With r2SCAN meta-GGA, we obtain for rhombohedral TlSbF6 (#148) (remark: without LO-TO splitting) a highest zone-center phonon of 629 cm-1. With r2SCAN meta-GGA, we obtain for rhombohedral NaTaN2 (#166) (remark: without LO-TO splitting) a highest zone-center phonon of 679 cm-1. Calculations on hexagonal LiBeSb (#186) with r2SCAN meta-GGA (remark: without LO-TO splitting) yield a highest zone-center phonon of 457 cm-1. With r2SCAN+rVV10, we obtain for rhombohedral NaCaF3 (#161) (remark: without LO-TO splitting) a highest zone-center phonon of 417 cm-1. With r2SCAN meta-GGA, we obtain for Na2CdSnS4 (I-42m) (remark: without LO-TO splitting) a highest zone-center phonon of 346 cm-1. With r2SCAN meta-GGA, we obtain for benitoite-type BaTiGe3O9 (remark: without LO-TO splitting) a highest zone-center phonon of 934 cm-1. With r2SCAN meta-GGA, we obtain for triclinic La17Sc15O48 (#2) (remark: without LO-TO splitting) a highest zone-center phonon of 663 cm-1. Calculations on orthorhombic InI (#63) with GGA-PBEsol (remark: without LO-TO splitting) yield a highest zone-center phonon of 88 cm-1. Calculations on rhombohedral Na2Sb(AsF6)F6 (#148) with r2SCAN meta-GGA (remark: without LO-TO splitting) yield a highest zone-center phonon of 724 cm-1. With HSE06 hybrid DFT, we obtain for monoclinic CaO2 (#15) (remark: without LO-TO splitting) a highest zone-center phonon of 961 cm-1. Calculations on triclinic Na3LuF6 (#2) with r2SCAN meta-GGA (remark: without LO-TO splitting) yield a highest zone-center phonon of 456 cm-1. Calculations on cubic Li3BiF6 (#225) with HSE06 hybrid DFT (remark: without LO-TO splitting) yield a highest zone-center phonon of 587 cm-1. With r2SCAN+rVV10, we obtain for rhombohedral CsGeBr3 (remark: without LO-TO splitting) a highest zone-center phonon of 160 cm-1. Experiment gives it a highest zone-centre phonon of 160 cm⁻¹ (powder, unpolarised Raman). With r2SCAN meta-GGA, we obtain for monoclinic Bi4Re2O13 (#4) (remark: without LO-TO splitting) a highest zone-center phonon of 992 cm-1. Calculations on orthorhombic ordered Rb0.25Na0.75MgF3 (#63) with GGA-PBEsol (remark: without LO-TO splitting) yield a highest zone-center phonon of 561 cm-1. Calculations on cubic Tl2TeBr6 (#225) with r2SCAN+rVV10 (remark: without LO-TO splitting) yield a highest zone-center phonon of 197 cm-1.